La3Pt3P2, (001) slab, ~8 Å thick, indexed on the ordered crystal's axes by r2SCAN => E_vac − EF 3.82 eV
Na2Nb2Se3S [P3m1], (11-20) surface, 8.7 Å film by PET-OMAD-S (machine-learned potential) => surface energy 1.13 J/m²
Cs2ZnCl5 [No. 123] by SevenNet-l3i5 (machine-learned potential) => volume 35.4 A^3/atom
β-BiNbO4 by BEEF-vdW => calculated largest Eg near the Fermi energy 2.734 eV, calculated energy of the lowest unoccupied state relative to the highest occupied state 2.734 eV; vs experiment: optical gap = 3.36 eV (at an unstated temperature, by diffuse reflectance, on a polycrystal)
TaNiGe [No. 189], neutral Ni vacancy, 27-atom cell, μi = μi(pure element) by MACE-MPA-0 (machine-learned potential) => defect formation energy 1.20 eV
PbO2(001) surface [No. 62], 5.6 Å thin film by AM05 => conduction band minimum below the vacuum level 6.88 eV
ordered Sr0.5Ca0.5TiF6 [No. 166] by PET-MAD-S 1.6 (machine-learned potential) => maximum zone-centre vibrational frequency of the computational cell 639.9 cm^-1
InSbO3 [No. 148], 2D sheet, 3-layer slab by HSE06+D3(BJ) => conduction band minimum below the vacuum level 1.91 eV
Si4C [No. 5], As-for-C substitution, 1 out of 8 by HSE06 => calculated largest Eg near the Fermi energy 0.964 eV, calculated energy of the lowest unoccupied state relative to the highest occupied state 0.000 eV; vs experiment: Si0.8C0.2 (alloy, amorphous): band gap = 2.0 eV (film, plasma-deposited from SiH4 and C2H4)
Ba2Pt4Ga3Sn [No. 115] by vdW-DF-C09 => density of states N(E) averaged over approximately EF ± 0.4 eV 0.486 states/eV per atom
CdAs2 [I4122], Al substituting for As, 1 in 16 by HSE06 (remark: doubtful: the run may have ended in a false, metastable or unconverged electronic or spin state) => calculated energy of the lowest unoccupied state relative to the highest occupied state 0.000 eV
TiSi4C5 [Imm2], neutral Si-on-Ti antisite, 50-atom cell, from the pure elements by MS1 (remark: doubtful: it includes the strain energy of another functional's geometry) => defect formation energy -0.84 eV
YScTa2O8 [C2], N substituting for O (site 4 of 4), 1 in 16 by HSE06 => calculated energy of the lowest unoccupied state relative to the highest occupied state 2.356 eV, net μ_spin per cell 1 μ_B, maximum spin magnetic moment on a single atom 0.540 μ_B
BaRhSbO6 [P312], S substituting for O, 5.56% S by TASK => net μ_spin per cell 6 μ_B, maximum spin magnetic moment on a single atom 1.157 μ_B
BaCo2B2(100) surface [No. 139], 12.6 Å thin film by r2SCAN => E_vac − EF 3.38 eV
MoInO4 [No. 109] by PBEsol => formation enthalpy -1.80 eV/atom